Computed values

## Pb2BiNbO6 in P4/mmm
r2SCAN+rVV10 results
cell volume per atom: 15.0 Å3/atom

## 2H-SiC in #186, -1.6% uniaxial strain along [1-100]
GFN1-xTB (tight binding) results
cell volume per atom: 11.2 Å3/atom
observed: unstrained SiC (P63mc): volume = 10.34 Å³/atom (diffraction)

## calcium ruthenium copper silicide (CaRuCuSi2) in #119
r²SCAN results
cell volume per atom: 16.3 Å3/atom

## Rb3Sc2AlSb3H3 in R3
HSE06 results
cell volume per atom: 30.2 Å3/atom

## Ir2CoAl3 in P4/mmm
PET-OMat-S (machine-learned potential) results
cell volume per atom: 13.0 Å3/atom

## cesium magnesium gold selenide (CsMgAuSe2) in #13
optB86b-vdW results
cell volume per atom: 29.3 Å3/atom

## post-perovskite MgGeO3 in #63, +2.25% uniaxial strain along [010]
GGA-PBEsol results
cell volume per atom: 9.3 Å3/atom
observed: unstrained MgGeO3 (C2/c): volume = 10.88 Å³/atom (293 K, diffraction)

## delafossite ScCuO2 in R-3m, +1% biaxial strain in the (11-20) plane
r2SCAN0 results
cell volume per atom: 12.8 Å3/atom
observed: unstrained ScCuO2 (R-3m): volume = 12.75 Å³/atom (diffraction)

## Al3PSb2 in #44, +4.5% biaxial strain in the (001) plane
PET-OMat-S (machine-learned potential) results
cell volume per atom: 27.8 Å3/atom

## ZrPt2Se6 in P-3m1
rVV10 results
cell volume per atom: 23.3 Å3/atom

## lithium aluminum carbide (LiAlC) in #216
TM results
cell volume per atom: 9.6 Å3/atom

## Ti-Pt compound Ti5Pt3 in #115
r2SCAN-L results
cell volume per atom: 15.8 Å3/atom

## Pd2NiSn in Fm-3m
r2SCAN+rVV10 results
cell volume per atom: 14.8 Å3/atom

## Ge3C in #166, +2.4% biaxial strain in the (0001) plane
LDA results
cell volume per atom: 17.1 Å3/atom

## Cu-Rh-Al compound Cu2RhAl3 in #65
HSE06 results
cell volume per atom: 13.2 Å3/atom

## Ag3SO4F in P-43m
SevenNet-l3i5 (machine-learned potential) results
cell volume per atom: 14.6 Å3/atom